Calculated properties

Within PBEsol, GdAsO4 [I4_1/amd, no. 141] (+3.38% shear strain between [110] and [001]) is found to have a maximum local spin moment of 6.879 Bohr magnetons, an elastic strain energy of 2.629 meV atom⁻¹ and a shearing stress (τ) of 1.852 GPa.
Within mBEEF, MnMgTeO6 [P312, no. 149] (remark: not the ground state) is found to have a maximum local spin moment of 2.776 Bohr magnetons.
NiCuBa2O4 [C2/m, no. 12] (-1% biaxial strain in the (001) plane) was studied in r2SCAN, where its maximum local spin moment equals 0.563 Bohr magnetons, its elastic strain energy equals 1.996 meV atom⁻¹ and its mean in-plane normal stress in the tension-positive convention equals -2.037 GPa.
CuSrLiF6 [P312, no. 149] (+2.25% uniaxial strain along [1-100], other dimensions held) was studied in r2SCAN, where its maximum local spin moment equals 1.236 Bohr magnetons, its elastic strain energy equals 1.938 meV atom⁻¹ and its uniaxial stress σ (positive in tension) equals 2.071 GPa.
Within LDA+U, MoVF6 [R-3, no. 148] (+2.25% uniaxial strain along [11-20]) is found to have a maximum local spin moment of 2.242 Bohr magnetons, an elastic strain energy of 0.765 meV atom⁻¹ and a uniaxial stress σ (positive in tension) of 0.843 GPa.
CoBaAsO6 [P312, no. 149] (on the lattice of BaRhAsO6) was studied in HSE06, where its maximum local spin moment equals 1.897 Bohr magnetons.
GdAgTe2 [P-421m] was studied in r2SCANh, where its maximum local spin moment equals 7.051 Bohr magnetons.
FeKCsGeTe4 [I222, no. 23] was studied in PBEsol+SOC, where its maximum local spin moment equals 3.236 Bohr magnetons and its largest single-atom μ_orb (magnitude) equals 0.096 Bohr magnetons.
MnTe [Cmc2_1, no. 36] (+2.4% uniaxial strain along [100], other dimensions held) was studied in optB88-vdW+U, where its maximum local spin moment equals 4.546 Bohr magnetons, its elastic strain energy equals 2.944 meV atom⁻¹ and its uniaxial stress σ (positive in tension) equals 1.244 GPa. Experimentally, unstrained MnTe (P63/mmc) has an ordered moment of 4.62 μB (single crystal, for Mn, 2 K, single-crystal neutron diffraction).
Within HSE06, OsRbF6 [R-3, no. 148] (on the lattice of KOsF6) is found to have a maximum local spin moment of 1.723 Bohr magnetons.
ScSbNi2O6 [R3, no. 146] was studied in HISS (remark: not the ground state), where its maximum local spin moment equals 1.768 Bohr magnetons. Experimentally, ScSbNi2O6 (R3) has an ordered moment of 1.72 μB (for Ni, 4 K, neutron powder diffraction).
Within PBEsol0, Ca2FeO3 [P-3m1] is found to have a maximum local spin moment of 3.638 Bohr magnetons.
CuGeF6 [P-1, no. 2] (-1.5% biaxial strain in the (001) plane, other dimensions held) was studied in MS-B86bl, where its maximum local spin moment equals 0.807 Bohr magnetons.
VErO4 [I4_1/a, no. 88] was studied in PBEsol, where its maximum local spin moment equals 2.883 Bohr magnetons.
Within r2SCAN+rVV10, AlCr3 [Fm-3m, no. 225] (remark: doubtful) is found to have a maximum local spin moment of 2.768 Bohr magnetons.
Within AM05+U, NiCu2SiO4 [P2/m, no. 10] (-1.6% uniaxial strain along [001]) is found to have a maximum local spin moment of 1.741 Bohr magnetons, an elastic strain energy of 1.900 meV atom⁻¹ and a uniaxial stress σ (positive in tension) of -3.546 GPa.